{"formula": "cubic Hf6Ru7Ga16", "sg": "Fm-3m, #225", "xc": "r2SCAN", "states at the Fermi level [per eV per atom]": 0.44}
{"formula": "tetragonal Ag2GaSbSe4", "sg": "I-4, #82", "xc": "r²SCAN+rVV10", "electron density of states mass [m_e]": 0.88, "effective density of conduction states at 300 K [per cm³]": 2.1e+19, "distance to the next conduction band [eV]": 0.71, "hole mass [m_e]": 0.76, "hole density of states mass [m_e]": 1.8, "effective density of valence states at 300 K [per cm³]": 6.2e+19}
{"formula": "monoclinic LiCo2Cl6", "sg": "C2/c, #15", "xc": "r²SCAN+U+rVV10", "magnetic moment [μB per atom]": 0.00}
{"formula": "tetragonal Ti3Mo2In", "sg": "P4/mmm, #123", "xc": "r2SCAN", "reflectance (450 nm) [%]": 52, "reflectance (550 nm) [%]": 52, "reflectance (633 nm) [%]": 55, "reflectance (650 nm) [%]": 55}
{"formula": "tetragonal ordered Hf0.5Zr2.5Ru2", "sg": "P4/mmm, #123", "xc": "r2SCAN", "interband ε2 (3 eV)": 18, "interband ε2 (5 eV)": 12}
{"formula": "monoclinic Tl5SbSe4", "sg": "C2/m, #12", "xc": "r²SCAN+rVV10 shifted to the HSE06 gap", "refractive index at 589 nm (nearly perpendicular to the bc plane)": 4.19, "refractive index at 589 nm (along b)": 5.43, "refractive index at 589 nm (at 4° from c)": 5.37}
{"formula": "tetragonal In4AsSe3", "sg": "I4/mmm, #139", "xc": "r²SCAN+rVV10", "width of hyperbolic range [eV]": 0.00, "mean interband ε2 from 800 to 2500 nm": 4.7}
{"formula": "orthorhombic Tl2Fe3S4", "sg": "Ibam, #72", "xc": "r2SCAN", "mean Bader charge (Tl) [e]": 0.64, "mean Bader charge (Fe) [e]": 0.95, "mean Bader charge (S) [e]": -1.04}
{"formula": "hexagonal Cs2W3O9(TeO3)", "sg": "P6_3, #173", "xc": "r2SCAN", "distance to the next valence band [eV]": 0.00}
{"formula": "orthorhombic BaLa2TiO5", "sg": "Immm, #71", "xc": "r²SCAN+U", "shear modulus [GPa]": 53.5, "Young's modulus [GPa]": 141, "Poisson ratio": 0.32, "density [g/cm³]": 6.40, "hydrostatic bulk modulus [GPa]": 126, "universal anisotropy index": 0.50}
{"formula": "monoclinic SiP", "sg": "C2/m, #12", "xc": "r²SCAN+rVV10", "shear modulus [GPa]": 25.0, "Young's modulus [GPa]": 60.4, "Poisson ratio": 0.21, "density [g/cm³]": 2.37, "hydrostatic bulk modulus [GPa]": 21.5, "universal anisotropy index": 6.6, "lab value": "SiP (Cmc21): density 2.4 g/cm³ (powder)"}
{"formula": "Yb(H2PO2)3", "sg": "C2/m", "xc": "r²SCAN+rVV10", "volume [Å³ per atom]": 12.1, "lab value": "volume 12.82 Å³/atom (293 K, diffraction)"}